DFT results

formula & symmetry & case & theory & remark & result & expt. \\
\hline
Os4HfMgSc4 & P4/m & - & DFT-PBEsol & - & crystallographic density D_x 11.13 g/cm3; density of states at the Fermi level 0.51 per eV per atom & - \\
CuNb3 & Pm-3n & - & r²SCAN, intrinsic part, bands filled at 300 K & without its moments & spin-Hall conductivity (SHC) at the r²SCAN level -274 ħ/e S/cm; r2SCAN spin Hall conductivity with spin polarization parallel to the spin current 0 ħ/e S/cm & - \\
NbCuO3 & R-3c & - & DFT-HSE06 & - & calculated lowest direct bandgap 1.54 eV; crystallographic density D_x 6.19 g/cm3; energy above the lowest-energy combination of other phases 98 meV per atom & NbCuO3 (C2/m): smallest direct gap = 2.09 eV (powder, diffuse reflectance) \\
PtCaO3 & R-3 & - & DFT-r2SCAN & - & E_form -1.72 eV per atom & - \\
BeS2 & Pa-3 & - & DFT-HSE06 & - & E_form -0.49 eV per atom & - \\
Li3Ti4O8 & Pmm2 & - & DFT-r2SCAN & - & crystallographic density D_x 4.10 g/cm3; energy above the lowest-energy combination of other phases 18 meV per atom; cohesive energy per atom 6.04 eV per atom; density of states at the Fermi level 0.20 per eV per atom & - \\
Ba7HfB6O18 & R-3 & - & DFT-HSE06 & - & calculated lowest direct bandgap 6.06 eV; calculated energy gap including spin-orbit interaction 6.00 eV & - \\
cubic perovskite NbBaO3 & - & - & DFT-r2SCAN & - & reflectance contrast between polarisations at 633 nm 0 points & - \\
BiCs2Sb & P2_1/c & - & r²SCAN+rVV10 & - & net spin moment 0.00 μ_B/atom & - \\
VGe2 & I4/mmm & - & DFT-r2SCAN & - & crystallographic density D_x 7.50 g/cm3; energy above the lowest-energy combination of other phases 144 meV per atom; cohesive energy per atom 4.22 eV per atom; density of states at the Fermi level 0.40 per eV per atom & - \\
SnCu3 & P6_3/mmc & - & r²SCAN, Reuss's bound at 300 K & - & B_R (300 K, r2SCAN) 111.7 GPa & SnCu3 (Pmmn): bulk modulus = 113.8 GPa (ultrasonic pulse-echo) \\
Ru4NdLa4As2P2O6 & I4/mmm & spin-orbit: if heavy & DFT-r2SCAN & - & phonon-limited electrical resistivity at room temperature in the lowest-resistivity direction 21.95 μΩ cm; ratio of the largest to the smallest principal resistivity 1081.5; Ziman resistivity ρ_e-ph at T = 77 K (r²SCAN plus SOC correction, if any) 4.14 μΩ cm; phonon-limited TCR at room temperature (r2SCAN, including any SOC correction) 0.387 % per K; τ_Drude (300 K, r2SCAN, SOC-corrected where applicable) 22.1 fs; r2SCAN plasma energy including any spin-orbit correction 2.59 eV & - \\
ordered AlTiTa0.5Nb0.5O6 & Pma2 & - & DFT-r2SCAN & - & crystallographic density D_x 5.49 g/cm3; energy above the lowest-energy combination of other phases 28 meV per atom; cohesive energy per atom 6.78 eV per atom & - \\
Si17C18 & R3 & - & DFT-r2SCAN & - & shear modulus of elasticity 205 GPa; modulus of elasticity in tension 474 GPa & - \\
NbKTe2 & R3m & - & DD-RSH-CAM with spin-orbit coupling & - & calculated band gap 0.95 eV & - \\
TlGa5Te8 & I-4m2 & (211) surface & r²SCAN+rVV10 & may be polar & surface energy 0.41 J m-2 & - \\